Calculated properties

## Ir₂Si (R-3m)
r2SCAN results
formation energy: -0.19 eV/atom

## Ca(HSO₄)₂ (P-1)
r2SCAN+rVV10 results
elastic shear modulus: 11 GPa
elastic modulus: 28 GPa

## NaY₂TiO₅Cl (P4/nmm)
r2SCAN+rVV10 results
area-weighted mean surface energy from the Wulff construction: 0.54 J/m2
area fraction of the dominant facet family in the Wulff shape: 63 %
Wulff shape flatness: 4.08
elongation of the crystal's equilibrium form: 1
formation energy at a particle size of 5 nm: -3.273 eV/atom

## LiCl·H₂O (Pmma)
r2SCAN+rVV10 results
mean atomic volume: 11.4 Å^3/atom
experimental value: LiH2ClO (Cmcm): volume = 11.10 Å³/atom (diffraction)

## LaBiO₃ (R-3m)
r2SCAN+U results
calculated band gap: 2.26 eV

## TaVO5 (Pnma)
r2SCAN+U results
formation energy: -2.79 eV/atom

## CuV13Mo14O77 (P1)
r2SCAN+rVV10 results
mean atomic volume: 13.4 Å^3/atom

## Hf₅Sn₇O₂₄ (P2)
r2SCAN+rVV10 results
theoretical density: 8.14 g/cm3
energy relative to competing phases: 28 meV per atom
E_coh: 6.22 eV/atom

## Sr₂₃HgZr₄O₃₂ (Amm2), (100)-oriented surface
r2SCAN results
surface energy: 0.65 J/m2

## cubic antiperovskite Ba₃SbN
r2SCAN results
mean atomic volume: 33.5 Å^3/atom

## Nb₃Ni₈Pd (I4/mmm)
r2SCAN results
formation energy: -0.26 eV/atom

## AgHfF6 (C2/m)
HSE06 results
calculated smallest direct band-gap energy E_g,dir: 2.90 eV
calculated E_gap with SO coupling: 2.86 eV

## BaSrMgWO₆ (F-43m)
TASK results
calculated band gap: 3.81 eV

## Li9Ir8Al19 (P-31m), (11-24) surface
r2SCAN results
work function Φ: 4.08 eV

## Rb₂RuBr₆ (Fm-3m)
HSE06 results
calculated smallest direct band-gap energy E_g,dir: 1.67 eV

## Mg₂Zn₃TeS₄ (R3m)
HSE06 results
calculated band gap: 1.47 eV

## YRhO₃ (Pnma), (100)-oriented surface
HSE06, as a correction to r2SCAN+rVV10 results
remark: about 1.1 eV less on a face of like energy
ionization energy (HSE06): 5.67 eV
EA (HSE06, most stable surface): 3.04 eV

## Ti₂Ir₂Au₂Al (Immm), (110)-oriented surface
r2SCAN results
F adsorption energy (r2SCAN): -1.86 eV

## TlBaCaY(C₂O₄)₄·8H₂O (C2)
r2SCAN+rVV10 results
theoretical density: 2.76 g/cm3
energy relative to competing phases: 44 meV per atom
E_coh: 4.93 eV/atom

## MgMoB₄ (Pbam)
r2SCAN results
remark: −1.26 eV on another face
H adsorption energy (r2SCAN): -0.93 eV

## TiTcSi (P-62m)
LDA results
theoretical density: 7.03 g/cm3
energy relative to competing phases: -202 meV per atom
Fermi-level density of states: 0.27 per eV per atom

## Mg₂V₂O₇ (P2₁/c)
r2SCAN results
elastic shear modulus: 36 GPa
elastic modulus: 94 GPa

## Ca4PtO6 (R-3c)
HSE06 results
calculated band gap: 4.20 eV

## Sr3La3Sc3Ge2SiO18 (P3)
r2SCAN results
total magnetic moment per atom: 0.00 μB per atom

## Be₂GaPN₄ (I-4), spin-unpolarized
r2SCAN results
theoretical density: 4.22 g/cm3
E_coh: 5.14 eV/atom

## Mo₂₆Sb (Im-3m)
LDA results
total magnetic moment per atom: 0.00 μB per atom

## Ru₃Ga (C2)
r2SCAN results
elastic shear modulus: 124 GPa
elastic modulus: 322 GPa

## Ag14CuIn6Ga7O28 (P-3)
r2SCANh results
calculated band gap: 1.26 eV

## TlLa₁₁Nb₄O₂₈ (Pm)
HSE06 results
total magnetic moment per atom: 0.00 μB per atom

## Rh₂IrS₄ (C2/m), (20-1)-oriented surface
the study of adsorption in HSE06+D4 (starting from r2SCAN+rVV10's structures) results
hydrogen adsorption energy E_ads at the HSE06-D4 level: 0.07 eV
sulfur adsorption energy E_ads at the HSE06-D4 level: 0.59 eV
ΔE_H* − ΔE_S* at the HSE06-D4 level: -0.51 eV

## MgZnAlO₂(BO₃) (Pmc2₁)
r2SCAN results
mean atomic volume: 9.0 Å^3/atom

## ScHf₃TiMoN₆ (C2), H interstitial
r2SCAN results
binding energy E_b of one inserted H atom: -1.63 eV
lattice volume expansion due to a single hydrogen interstitial: 3.7 Å³
H-induced change in net cell magnetic moment (one atom added): 0.23 μ_B